First-principles data

Compound	Symmetry	Case	Functional	Remark	Result	measured
lead cadmium tin telluride (Pb<sub>3</sub>CdSnTe<sub>5</sub>)	R3m	R3m-type order, 21% pairs of dissimilar atoms	PET-MAD-S 1.6 (machine-learned potential)	-	energy relative to the R3m ordering with 29% unlike pairs 0.948 meV per atom	-
SiTe2	Pa-3	+1.6% uniaxial strain along [111]	HSE06	-	cell volume per atom 26 Å^3/atom	-
ytterbium indium oxide (YbIn<sub>2</sub>O<sub>4</sub>)	C2/m	-	r²SCAN	4f levels left out	directional harmonic mean hole mass ⟨1/m<sub>h</sub>*⟩⁻¹ 1.675 m₀	-
AgZn<sub>5</sub> intermetallic	Cmmm	+2.4% equibiaxial strain in (001), other strain components zero	r²SCAN	-	computed E<sub>g</sub> 0.0 eV	-
Pt<sub>2</sub>SnSSe<sub>5</sub>	P3m1	ε<sub>biax</sub> = +2% in the (0001) plane	LDA+SOC	-	D(E) averaged from about 0.2 eV below to about 0.2 eV above E<sub>F</sub> 0.168 states/eV per atom	-
MoNb<sub>2</sub>Se<sub>4</sub>Te<sub>2</sub>	P3m1	-	r2SCAN+rVV10	-	a-axis length 3.489 Å; lattice parameter c 20.66 Å; ρ<sub>calc</sub> 6.505 g/cc; mean nearest-neighbour distance 2.643 Å	-
manganese tantalum boride (MnTa<sub>3</sub>B<sub>4</sub>)	Pmm2	-	MACE-MPA-0 (machine-learned potential)	-	cell volume per atom 11 Å^3/atom	-
HgCsNO<sub>3</sub>Cl<sub>2</sub>	P6<sub>3</sub>/mmc	ε<sub>biax</sub> = +0.5% in the (10-10) plane	GGA-PBEsol	-	electron effective mass m* 1.01 m₀	-
C<sub>9</sub>H<sub>11</sub>ClN<sub>2</sub>O	P-1	under 1 GPa	PET-OMAD-S+D3(BJ) (machine-learned potential)	-	cell volume per atom 9 Å^3/atom	C9H11ClN2O (P-1) at ambient pressure: volume 10.41 Å³/atom (293 K, diffraction)
wolframite-type nickel molybdate	-	ε_[010] = +1.6%, uniaxial	r²SCAN	-	cell volume per atom 11 Å^3/atom	-
C<sub>22</sub>H<sub>10</sub>Cl<sub>4</sub>N<sub>2</sub>	P-1	under 2 GPa	HSE06+D3(BJ)	-	cell volume per atom 11 Å^3/atom	C22H10Cl4N2 (P-1) at ambient pressure: volume 12.57 Å³/atom (174 K, diffraction)
barium aluminum titanium oxide (BaAl<sub>2</sub>Ti<sub>2</sub>O<sub>8</sub>)	P-3	-	HSE06	-	computed E<sub>g</sub> 6.6 eV	-
Fe2CoPt3	P2/m	-	optB88-vdW+SOC	-	net magnetization 1.5 μB per atom	-
sodium indium hydride (Na<sub>2</sub>InH<sub>5</sub>)	P4/mmm	-	GGA-PBEsol	without LO-TO splitting	highest-frequency Γ mode without LO–TO splitting 1716 cm-1	-
TlVN2	Fd-3m	-	HSE06	-	computed direct gap E<sub>g</sub>,dir 1.318 eV; modulus of rigidity (Hill average) 31.38 GPa; Hill Young's modulus E<sub>H</sub> 86.82 GPa; C<sub>11</sub> 150.2 GPa; C<sub>12</sub> 111.4 GPa; C<sub>44</sub> 43.31 GPa	-
potassium iridium sulfide (K<sub>4</sub>IrS<sub>4</sub>)	C2/m	-	MACE-MPA-0 (machine-learned potential)	not the ground state	cell volume per atom 30 Å^3/atom	-
Pt<sub>3</sub>NiSrS<sub>5</sub>O<sub>3</sub>	Cm	-	r²SCAN	-	computed E<sub>g</sub> 0.3 eV	-
potassium scandium sulfide (KScS<sub>2</sub>)	C2	-	PET-MAD-S 1.6 (machine-learned potential)	-	bulk modulus B 11 GPa	-
MnFe<sub>2</sub>PtNi<sub>4</sub> intermetallic	P4/mmm	-	HSE06	-	D(E) averaged from about 0.2 eV below to about 0.2 eV above E<sub>F</sub> 0.369 states/eV per atom; spin polarization P close to the Fermi level -39.35 %; largest on-site spin moment 3.754 μB	-
Fe5B2Si	I4/mcm	at 3 GPa	GGA-PBEsol	-	a-axis length 5.446 Å; lattice parameter c 10.10 Å; ρ<sub>calc</sub> 7.292 g/cc; mean nearest-neighbour distance 2.086 Å; distance from iron to the closest atom in its first coordination shell 2.109 Å; largest Fe–ligand distance in the first coordination shell 2.163 Å	Fe5B2Si (Cr5B3 type, I4/mcm) at ambient pressure: a = 5.54, c = 10.32 Å
TiSc<sub>4</sub>AsTe<sub>2</sub>	P2/m	-	GGA-PBEsol	not the ground state	aggregate compressional wave velocity V<sub>P</sub> 4.344 km/s; speed of sound (shear waves, polycrystal) 2.201 km/s; elastic Debye temperature θ<sub>D</sub> 259.0 K	-
lead mercury telluride (Pb<sub>3</sub>HgTe<sub>4</sub>)	P4/mmm	under 8 GPa	HSE06	-	computed E<sub>g</sub> 0.0 eV	-
tantalum nickel silicide (TaNi<sub>6</sub>Si)	P4/mmm	-	optB88-vdW	-	D(E) averaged from about 0.2 eV below to about 0.2 eV above E<sub>F</sub> 0.515 states/eV per atom	-
CrZn<sub>3</sub> intermetallic	I4/mmm	AFM stacking of FM (110) layers	GGA-PBEsol	-	net magnetization 0.0 μB per atom	-